{"compound": "w-boron nitride", "system": "(10-10) biaxial strain, ε = -2.4%", "method": "HSE06@PBE", "computed minimum direct energy gap [eV]": 9.648, "experimental value": "BN (hexagonal (layered), P63/mmc): smallest direct gap = 6.42 eV (film, 300 K, photocurrent excitation spectroscopy)"}
{"compound": "tetragonal RuIr", "space_group": "P4/mmm", "system": "using the NbIr cell parameters", "method": "DFT-PBE", "electronic density of states near the Fermi level (within about 0.2 eV) [states/eV per atom]": 1.206, "Fermi velocity averaged over the Fermi surface [10⁵ m/s]": 5.649}
{"compound": "rhombohedral SnN3", "space_group": "R-3m", "method": "DFT-PBEsol", "remark": "without LO-TO splitting", "ω_max(Γ) [1/cm]": 996}
{"compound": "tetragonal AgPN2", "space_group": "I-42d", "method": "DFT-r2SCAN", "conduction-band effective mass [m_e]": 0.44}
{"compound": "ScInN2", "space_group": "P-4m2", "system": "+1% biaxial strain in the (001) plane", "method": "DFT-PBEsol", "bulk modulus B_0 [GPa]": 137}
{"compound": "tetragonal Mg3ZnO4", "space_group": "P4/mmm", "system": "(001) biaxial strain, ε = -0.8%", "method": "rigid-ion Morse (force field)", "atomic volume [A^3/atom]": 9.3}
{"compound": "CsCl-type LaCd", "space_group": "Pm-3m", "system": "at 2 GPa", "method": "PET-OMAD-S (machine-learned potential)", "atomic volume [A^3/atom]": 27.9, "experimental value": "LaCd (Pm-3m) at ambient pressure: volume = 29.89 Å³/atom (diffraction)"}
{"compound": "tetragonal TaMo", "space_group": "P4/nmm", "method": "DFT-PBE", "electronic density of states near the Fermi level (within about 0.2 eV) [states/eV per atom]": 0.599, "Fermi velocity averaged over the Fermi surface [10⁵ m/s]": 7.126}
{"compound": "rock-salt ScSb", "space_group": "Fm-3m", "method": "DFT-PBEsol", "atomic volume [A^3/atom]": 24.5, "experimental value": "volume = 24.87 Å³/atom (diffraction)"}
{"compound": "tetragonal LiBGeO4", "space_group": "I-4", "system": "3 GPa", "method": "DFT-PBEsol", "computed electronic band gap [eV]": 4.75}
{"compound": "ω-titanium", "system": "(0001) biaxial strain, ε = -0.5%", "method": "DFT-PBEsol", "atomic volume [A^3/atom]": 16.3, "experimental value": "unstrained Ti (P63/mmc): volume = 17.64 Å³/atom (diffraction)"}
{"compound": "hexagonal Mo3Ir", "space_group": "P-6m2", "method": "DFT-PBEsol", "resistivity–mean free path product in the basal plane [10⁻¹⁶ Ω m²]": 6.199, "c-axis resistivity scaling figure of merit (ρ_0λ) [10⁻¹⁶ Ω m²]": 8.685}
{"compound": "hexagonal KSnP", "space_group": "P6_3mc", "method": "DFT-PBEsol", "Θ_D (elastic) [K]": 253.1}
{"compound": "alpha-germanium", "system": "(001) biaxial strain, ε = -1.5%", "method": "DFT-PBE", "atomic volume [A^3/atom]": 23.5, "experimental value": "unstrained Ge (Fd-3m): volume = 22.64 Å³/atom (298 K, diffraction)"}
{"compound": "hexagonal TaGe", "space_group": "P6_3/mmc", "method": "DFT-r2SCAN", "atomic volume [A^3/atom]": 21.8}
{"compound": "tetragonal TiAgAl2", "space_group": "P4/mmm", "method": "DFT-PBEsol", "bulk modulus B_0 [GPa]": 118}